DFT results

Task: estimate the r2SCAN+rVV10 result for Heusler ScCu2In [Fm-3m].
Answer: atomic volume 15.9 A^3/atom
In the lab, it shows a volume of 16.09 Å³/atom (diffraction).

Q: What does HSE06 give for Sr3CdO4 [Pm-3m]?
A: The atomic volume is 16.1 A^3/atom.

Task: estimate the r2SCAN+U result for Mg3V2O8 [Cmce].
Answer: atomic volume 11.0 A^3/atom

Q: What does PBEsol give for Sc4SbTe3 [Cmmm]?
A: The atomic volume is 24.5 A^3/atom.

Q: What does HSE06+D3 give for ZnCrO4 [Cmcm]?
A: The atomic volume is 11.8 A^3/atom.

Task: estimate the r2SCAN result for Cr4ZnGaC2 [P-6m2].
Answer: atomic volume 11.9 A^3/atom

Q: What does r2SCAN+rVV10 give for PbTa3S6 [P6_3/mcm]?
A: The atomic volume is 21.5 A^3/atom.

Q: What does r2SCAN give for MoBe [Cmcm]?
A: The atomic volume is 11.6 A^3/atom.

Q: What does r2SCAN give for BeAl2S4 [I-4]?
A: The atomic volume is 19.1 A^3/atom.

Q: What does r2SCAN+rVV10 give for ordered Cd0.8Zn0.2S [R3m]?
A: The atomic volume is 23.9 A^3/atom.

Q: What does r2SCAN+U give for Li2Co(CO3)2 [Fdd2]?
A: The atomic volume is 10.8 A^3/atom.

Task: estimate the r2SCAN+rVV10 result for NdTh2As3 [Immm].
Answer: atomic volume 27.0 A^3/atom

Task: estimate the HSE06+D3 result for ordered Sb2Te1.5S1.5 [Pmc2_1].
Answer: atomic volume 26.4 A^3/atom

Task: estimate the r2SCAN result for MgSiO3 [Pbcn].
Answer: atomic volume 10.8 A^3/atom
Experiment gives it a volume of 11.19 Å³/atom (diffraction).

Task: estimate the r2SCAN result for Ti5VCo4 [P4/mmm].
Answer: atomic volume 13.7 A^3/atom

Q: What does HSE06 give for La2W2O9 [P-1]?
A: The atomic volume is 13.6 A^3/atom.
In experiments on La2W2O9 (P-1), the volume is 13.37 Å³/atom (293 K, diffraction).

Task: estimate the r2SCAN+rVV10 result for NiVTe2 [P-3m1].
Answer: atomic volume 20.8 A^3/atom

Q: What does r2SCANh give for CaB2O4 [Pbcn]?
A: The atomic volume is 10.9 A^3/atom.
Experimentally, it has a volume of 10.98 Å³/atom (diffraction).

Task: estimate the r2SCAN result for V3Mn3Si2 [R3m].
Answer: atomic volume 11.8 A^3/atom

Task: estimate the r2SCAN+U result for MnVO4 [Pnma].
Answer: atomic volume 12.1 A^3/atom

Q: What does r2SCAN+rVV10 give for BiSb3Se6 [P2_1/m]?
A: The atomic volume is 28.4 A^3/atom.

Q: What does r2SCAN+rVV10 give for In2GaAs3 [I-4m2]?
A: The atomic volume is 26.2 A^3/atom.

Task: estimate the vdW-DF3-opt2 result for InSbSe4 [P2/m].
Answer: atomic volume 24.8 A^3/atom

Q: What does r2SCAN+U give for NaMnCl3 [R-3]?
A: The atomic volume is 23.4 A^3/atom.
When NaMnCl3 (R-3) is measured, the volume is 23.36 Å³/atom (diffraction).